Benchmark for CaCuO2 (P4/mmm)

Lattice constant a
- calculated, r²SCAN: 3.833 Å
- calculated, PBEsol: 3.821 Å
- calculated, LDA: 3.786 Å
- calculated, PBE: 3.877 Å
- lab: 3.853 Å (powder)
- lab: 3.85 Å (tetragonal)